HSEsol gives TiNbTaN<sub>3</sub> [Amm2] (on the lattice of TaNbVN3) a calculated band-gap energy of 0.00 eV.

HSE06 predicts that Al<sub>3</sub>GaN<sub>4</sub> [P-43m] (-0.75% biaxial strain in the (001) plane) has a calculated band-gap energy of 4.61 eV. When Al0.75Ga0.25N (alloy, wurtzite, P63mc) is measured, the band gap is 5.25 eV (film, 300 K, deep-UV photoluminescence).

HSE06 gives AlInAsSb [Pmm2] (+2.4% uniaxial strain along [010], other dimensions held) a calculated band-gap energy of 0.52 eV.

HSE06 predicts that In<sub>2</sub>Sn<sub>3</sub>AgAu<sub>2</sub> [C222] (on the lattice of Au2Ni3AgIn2) has a calculated band-gap energy of 0.00 eV.

PBEsol+D3(BJ) gives cadmium indium telluride (CdIn<sub>2</sub>Te<sub>4</sub>) [I4/m] a calculated band-gap energy of 0.16 eV. Measurements on CdIn2Te4 (I-4) find a band gap of 1.15 eV (293 K, indirect, unpolarized, optical absorption).

vdW-DF3-opt2 predicts that Pd3PtGeSi3 [P4mm] has a calculated band-gap energy of 0.00 eV.

HSE06 predicts that TiVSiC<sub>3</sub> [P3m1] (at 3 GPa) has a calculated band-gap energy of 0.00 eV.

r²SCAN gives BaSrZrNbO6 [F-43m] a calculated band-gap energy of 0.00 eV.